Computed values

HSE run on MnCr2S4 (I4_1/amd) finished: calculated largest gap near EF = 1.050 eV, calculated HOMO-LUMO energy gap ΔEHL = 1.050 eV, maximum site-projected spin moment = 4.263 μ_B; vs experimental value: MnCr2S4 (Fd-3m): ordered moment 4.7 μB (powder, for Mn, 4.2 K, neutron diffraction)
vdW-DF2 run on WMoSe2Te2 (P3m1), neutral W(Mo) center, 24-atom cell finished: calculated largest gap near EF = 0.553 eV, calculated HOMO-LUMO energy gap ΔEHL = 0.553 eV
HSEsol run on CaCrF4 (I4/mcm), neutral V(Cr) center, 24-atom cell finished: calculated largest gap near EF = 2.910 eV, calculated HOMO-LUMO energy gap ΔEHL = 2.910 eV, net spin magnetisation per cell = 10 μ_B, maximum site-projected spin moment = 3.734 μ_B
GGA-PBE run on MnTiO3 (R3c), neutral V(Mn) center, 40-atom cell finished: calculated largest gap near EF = 0.313 eV, calculated HOMO-LUMO energy gap ΔEHL = 0.210 eV
HSE06@PBE run on ordered W0.5Mo0.5Se2 (P-6m2) finished: calculated largest gap near EF = 1.244 eV, calculated HOMO-LUMO energy gap ΔEHL = 1.244 eV; vs experimental value: W0.5Mo0.5Se2 (monolayer, P63/mmc): optical gap 1.65 eV (monolayer, 12 K, photoluminescence)
HSE03 run on ordered AlSe0.5S0.5, neutral V(Se) center in a sheet, 36-atom cell finished: calculated largest gap near EF = 1.860 eV, calculated HOMO-LUMO energy gap ΔEHL = 1.860 eV
GGA-PBE run on CsAuBr3 perovskite (I4/mmm), neutral V(Cs) center, 30-atom cell finished: calculated largest gap near EF = 1.109 eV; vs experimental value: undoped CsAuBr3 (distorted perovskite, I4/mmm): optical gap 1.6 eV (optical reflectivity)
GGA-PBE run on HfSnO4 (P-42_1m) finished: calculated largest gap near EF = 2.650 eV, calculated HOMO-LUMO energy gap ΔEHL = 2.650 eV